Computed values

With rSCAN, we obtain for RhIrScSi2 (I-4m2) a density of states N(E) averaged over approximately EF ± 0.2 eV of 0.369 states/eV per atom.

With r2SCAN meta-GGA, we obtain for NbCaB4 (P6/mmm) a mean atomic volume of 10 A^3/atom.

With DFT (PBEsol), we obtain for SnCaS2 (P4/nmm) (P21/m symmetry prior to optimization) a mean atomic volume of 23 A^3/atom.

Calculations on Ga3B4P7 (I-4m2) (under biaxial strain of -3% in the (100) plane, other dimensions fixed) with r2SCAN meta-GGA (remark: doubtful: the gap is so narrow that the bands may be crossed or inverted) yield a calculated energy band gap of 0.1 eV.

Calculations on Sc2GaN3 (Pmmm) (on the lattice of Sc2InN3) with HSE06 hybrid DFT yield a calculated minimum direct energy gap of 1.640 eV.

With BEEF-vdW, we obtain for CaBaSbF (P4/nmm) (cell parameters taken from BaCaAsF) (remark: without LO-TO splitting) an ω_max(Γ) of 248 1/cm.

With DFT (PBEsol), we obtain for Ru3Nb2Hf (P4/mmm) (remark: without LO-TO splitting) an ω_max(Γ) of 181 1/cm.

With r2SCAN meta-GGA, we obtain for NbW3C2N2 (Pmm2) a calculated density of 13.78 g/cm^3, an avg. NN distance rNN of 2.185 Å, an a of 2.847 Å, a b lattice parameter of 2.923 Å, a c of 10.09 Å and an average distance from the W site to its 6 nearest neighbors of 2.193 Å.

With r2SCAN meta-GGA, we obtain for MgHf2Au3 (P4/mmm) (at 10 GPa) a mean atomic volume of 17 A^3/atom.

Calculations on wurtzite aluminium phosphide with PET-OMat-S (machine-learned potential) yield a mean atomic volume of 21 A^3/atom.

Calculations on Ru2LaGe2 (I4/mmm) with r2SCAN meta-GGA yield a mean atomic volume of 19 A^3/atom.

Calculations on MgAs2 (I4122) with mBEEF yield a harmonic average of the effective mass of holes over crystal directions of 0.384 m_e.

Calculations on ordered Ta0.5Nb0.5Mo (P4/mmm) with PET-OMAD-S (machine-learned potential) yield a modulus of rigidity (Hill average) of 54.88 GPa, a VRH Young's modulus of 151.4 GPa, a C11 of 319.4 GPa, a C12 of 152.5 GPa, a C13 of 152.5 GPa and a C33 of 320.9 GPa.

Calculations on Zn2In (I4/mmm) with r²SCAN+SOC yield a mean atomic volume of 18 A^3/atom.

Calculations on VMgO3 (Cmcm) (-1% strain applied along the [001] axis) with rSCAN yield a magnetization M of 0.2 μ_B/atom.

Calculations on Zn2InNi2Ca (P-3m1) with r2SCAN meta-GGA yield a minimum optical phonon frequency ω_min at the Γ point (imaginary modes negative) of 95.81 1/cm.

Experiment gives Ag3AsO4 (P-43n) a band gap of 1.55 eV (powder, diffuse reflectance). With M06-SX, we obtain for Ag3AsO4 (P-43n) a calculated energy band gap of 1.6 eV.

Calculations on magnesium orthogermanate (P-3m1) with DFT-LDA yield a heat of formation of -2.7 eV per atom.

With vdW-DF3-opt2, we obtain for BiAgCu (P63mc) a heat of formation of 0.2 eV per atom.

With r2SCAN meta-GGA, we obtain for InZnAgZr (Cmm2) a mean atomic volume of 19 A^3/atom.

Calculations on In4GaP3As2 (R3m) with GFN1-xTB (tight binding) yield a mean atomic volume of 26 A^3/atom.

Calculations on Sr3AsCl3 (Pm-3m) with DFT-LDA yield an average electron effective mass of 0.37 m_e.

With HSE06 hybrid DFT, we obtain for Ba2SnPbO6 (R3) a calculated energy band gap of 3.2 eV.

With r²SCAN+D3(BJ), we obtain for ordered Cs0.25K0.75H (I4/mmm) (at 4.5 GPa) a mean clamped-ion dielectric constant of 2.930, a n∞ (orientational average) of 1.712 and an optical anisotropy Δn (ne − no) of -0.011.

With r2SCAN meta-GGA, we obtain for WRh (P4/mmm) a calculated density of 16.20 g/cm^3, an avg. NN distance rNN of 2.741 Å, an a of 2.741 Å, a c of 3.910 Å and an average distance from the Rh site to its 12 nearest neighbors of 2.749 Å.

With PET-OMAD-S (machine-learned potential), we obtain for Ca6S5Se (C2/m) a modulus of rigidity (Hill average) of 38.94 GPa, a VRH Young's modulus of 95.82 GPa, a VRH Poisson's ratio of 0.230, a longitudinal wave velocity of the polycrystalline aggregate of 6.177 km s⁻¹, a transverse wave speed cT in a polycrystalline solid of 3.657 km s⁻¹ and a Debye temperature from elastic wave velocities of 425.3 K.

With PBEsol on HSE06 bands with spin–orbit coupling, we obtain for ZnMgSSe (R3m) (biaxial ε∥ = -1.6%, (10-10) plane) a one-third of the trace of the electron mobility tensor at 300 K of 436.9 cm² V⁻¹ s⁻¹, a mean μe in the strained plane at 300 K of 418.5 cm² V⁻¹ s⁻¹, a μe,⊥(300 K) along the strain-plane normal of 473.6 cm² V⁻¹ s⁻¹, an orientation-averaged mobility of holes at 300 K of 53.15 cm² V⁻¹ s⁻¹, a mean in-plane hole mobility at 300 K (plane of strain) of 58.14 cm² V⁻¹ s⁻¹ and a μp normal to the strained plane at 300 K of 43.16 cm² V⁻¹ s⁻¹.

Calculations on Zn2Cd3S4Se (R3m) (-0.5% strain applied along the [11-20] axis) with DFT (PBEsol) (remark: without LO-TO splitting) yield an ω_max(Γ) of 330 1/cm.

Calculations on MgTl2SiS4 (I-42m) with HSE06 hybrid DFT yield a calculated density of 4.994 g/cm^3, an avg. NN distance rNN of 2.439 Å, an a of 7.880 Å, a c of 6.312 Å and an average distance from the Tl site to its 14 nearest neighbors of 3.516 Å.

With r²SCAN-L, we obtain for rock-salt barium monoxide (Fm-3m) a mean atomic volume of 21 A^3/atom.

Calculations on strontium tin oxide (Cmcm) (-1.6% strain applied along the [100] axis) with r2SCAN meta-GGA yield an energy difference ΔE with respect to the unstrained lattice of 3.355 meV atom⁻¹ and a uniaxial tensile stress (negative in compression) of -5.120 GPa.

With r2SCAN meta-GGA, we obtain for stannite-type HgCu2GeS4 a minimum optical phonon frequency ω_min at the Γ point (imaginary modes negative) of 44.50 1/cm.